Simulation summary

| crystal | symmetry | system | observed | theory | result |
|---|---|---|---|---|---|
| ordered Sn0.25Si0.75 | #59 | - | - | r2SCAN | unit-cell parameter a 4.031 Å; lattice parameter b 8.082 Å; c lattice constant 5.741 Å; mass density 3.604 g/cc; mean distance to the closest neighbouring atom 2.401 Å; minimum distance from Sn to its nearest neighbors 2.562 Å |
| Cs3Bi3Te2SSe3 | Cm | - | - | PBEsol | bulk modulus K 31 GPa |
| Ag3SO4F | #215 | uniaxial strain ε = -3% along [110] | - | SevenNet-l3i5 (machine-learned potential) | mean atomic volume 15 Å³ per atom |
| rhombohedral aluminum carbide | - | uniaxial strain ε = -1.5% along [1-100] | - | HSE06 | theoretical smallest direct gap 2.876 eV |
| lead telluride | #194 | uniaxial strain ε = -1.6% along [11-20] | - | SevenNet-l3i5 (machine-learned potential) | strain energy 0.992 meV per atom; σ (uniaxial, tension positive) -0.560 GPa |
| CdHfN2 | #166 | - | - | PBEsol | mh* (harmonic average over directions) 0.486 m0 |
| LaCoZnGa2 | I-4m2 | - | - | LAK | D(E) averaged from about 0.2 eV below to about 0.2 eV above EF 0.451 states/eV per atom; spin polarization around the Fermi energy -5.76 %; maximum local spin moment 1.882 Bohr magnetons |
| rhombohedral antimony telluride | - | under +3.6% shear between [11-20] and [0001] | unstrained Sb2Te3 (R-3m): band gap = 0.28 eV | HSEsol | theoretical VBM–CBM gap 0.4 eV |
| SrHg3Ga | #107 | uniaxial strain ε = +0.75% along [100] | - | r2SCAN+SOC | theoretical VBM–CBM gap 0.0 eV |
| Na2Zn2PAs | #187 | - | - | r2SCAN | mass density 3.787 g/cc; mean distance to the closest neighbouring atom 2.623 Å; unit-cell parameter a 4.082 Å; c lattice constant 8.589 Å; average Na-site bond length (12 nearest neighbors) 3.188 Å |
| RbZn5 | #191 | - | - | r2SCAN | mean atomic volume 20 Å³ per atom |
| Y2SSe2 | #71 | - | - | PBEsol | CBM effective mass 0.39 m0 |
| MgZn2SeTeS | #8 | - | - | HSE06 | Debye temperature derived from elastic moduli 262.8 K |
| SrLaAu2Ga2 | P-3m1 | - | - | r2SCAN | formation energy from the elements -0.8 eV atom⁻¹ |
| Pd2In3 | #164 | uniaxial strain ε = -2% along [11-20] | - | r2SCAN | mean atomic volume 20 Å³ per atom |
| CoNi2Ga3 | #123 | - | - | HSE06 | softest optical mode frequency at q = 0 (negative if unstable) 104.5 cm^-1 |